First-principles data

1. Al2Ga2PAs3 (Cm): DFT-HSE06 calculated largest gap near E_F 1.988 eV, calculated energy of the lowest unoccupied state relative to the highest occupied state 1.988 eV
2. Ga6Te4SeS, neutral Te vacancy (site 4 of 4) in a sheet, 60-atom cell: DFT-HSE06 calculated largest gap near E_F 1.661 eV, calculated energy of the lowest unoccupied state relative to the highest occupied state 1.661 eV
3. In3GaAs4 (Pm), P substituting for As (site 4 of 4), 1 in 16: DFT-HSE06 calculated largest gap near E_F 0.476 eV, calculated energy of the lowest unoccupied state relative to the highest occupied state 0.476 eV; vs experiment: undoped In3GaAs4 (alloy, F-43m): band gap 0.57 eV (13 K, photoluminescence)
4. zincblende gallium nitride, Ga-site Mn, 1/16 substitution: DFT-PBEsol (remark: doubtful) calculated largest gap near E_F 0.924 eV; vs experiment: undoped GaN (zincblende, F-43m): band gap 3.3 eV (0 K)